Calculated properties

Zr₃TaCN₃ (Pmm2) was studied in hybrid DFT (HSE06), where its volume equals 11.7 Å³ per atom.
Within DFT (r2SCAN), Ge4Sn2S4TeSe (Cm) (remark: doubtful: it relaxed to a cell whose proportions differ from the given one's by over 8%) is found to have a volume of 24.5 Å³ per atom.
Within DFT-PBEsol, PbSn₃Cs₄Sb₄ (P3m1) (under biaxial strain of -1.6% in the (101̄0) plane) is found to have a volume of 39.6 Å³ per atom.
Within MACE-MPA-0 (machine-learned potential), V₂TaN (C2/m) is found to have a volume of 12.3 Å³ per atom.
Within DFT (r2SCAN), HfZnO₃ (R3c) (uniaxially strained by +1.5% along [11̄00]) is found to have a volume of 11.6 Å³ per atom.
Within rVV10, LuAt₃ (Cmcm) is found to have a volume of 41.5 Å³ per atom.
ordered KSe₀.₇₅S₀.₂₅ (P3m1) was studied in MACE-MPA-0 (machine-learned potential), where its volume equals 34.9 Å³ per atom.
Within DFT (r2SCAN), BaCaC2O6 (P21/m) is found to have a volume of 13.3 Å³ per atom. In the lab, it shows a volume of 13.32 Å³/atom (diffraction).
Within DFT-PBEsol, Ba3In2O6 (I4/mmm) (+2% uniaxial strain along [110]) is found to have a volume of 17.2 Å³ per atom. When unstrained Ba3In2O6 (I4/mmm) is measured, the volume is 17.33 Å³/atom (diffraction).
aluminum nitride (Fm3̄m) (under biaxial strain of -1.2% in the (001) plane) was studied in WC, where its volume equals 8.2 Å³ per atom. In experiments on unstrained AlN (P63mc), the volume is 10.43 Å³/atom (diffraction).
Within DFT (r2SCAN), cubic boron arsenide (F4̄3m) (under biaxial strain of -1% in the (110) plane) is found to have a volume of 13.5 Å³ per atom. Experiment gives unstrained BAs (F-43m) a volume of 13.63 Å³/atom (diffraction).
Within PET-OMat-S (machine-learned potential), Rh₂ScSi₂ (Fmmm) is found to have a volume of 15.7 Å³ per atom.
Within r2SCAN-L, GaPt₂Sr₂Ge (P4mm) is found to have a volume of 24.2 Å³ per atom.
Within SOGGA11, NbO (Pm-3m) is found to have a volume of 12.3 Å³ per atom. Experiment gives it a volume of 12.44 Å³/atom (diffraction).
ZnMg₂O₃ (P4/nmm) (uniaxially strained by +3% along [100]) was studied in DFT-PBEsol, where its volume equals 9.6 Å³ per atom.
AlIn₂P₃ (P3m1) was studied in DFT (r2SCAN), where its volume equals 23.9 Å³ per atom.